C15 Cu2Mg, under 15 GPa by PBE → volume 13 Å³/atom; vs lab value: Cu2Mg (Fd-3m) at ambient pressure: volume = 14.42 Å³/atom (diffraction)
W3MoSe8 in Pmm2, -1% biaxial strain in the (010) plane by CHGNet 0.3.0+D3(BJ) (machine-learned potential) → volume 20 Å³/atom
trigonal ordered HgS0.5Se0.25Te0.25 in P3m1, #156 by Stillinger-Weber (force field) → volume 28 Å³/atom
B2 RhFe in Pm-3m, #221 by MACE-MPA-0 (machine-learned potential) → volume 14 Å³/atom; vs lab value: volume = 13.41 Å³/atom (diffraction)
rutile MgF2 in P4_2/mnm, #136, (001) biaxial strain, ε = -3.6% by PET-OMAD-S+D3(BJ) (machine-learned potential) → volume 10 Å³/atom; vs lab value: unstrained MgF2 (P42/mnm): volume = 10.87 Å³/atom (diffraction)
rhombohedral TiSi6C7 in R3m, #160, -0.75% uniaxial deformation along [0001] by PET-OMat-S (machine-learned potential) → volume 11 Å³/atom
rhombohedral WHfCSi in R3m, #160 by MACE-MPA-0 (machine-learned potential) → volume 14 Å³/atom
Ba2MnCdO4 in P4/mmm, +2.4% biaxial strain in the (001) plane by MACE-MPA-0 (machine-learned potential) → volume 19 Å³/atom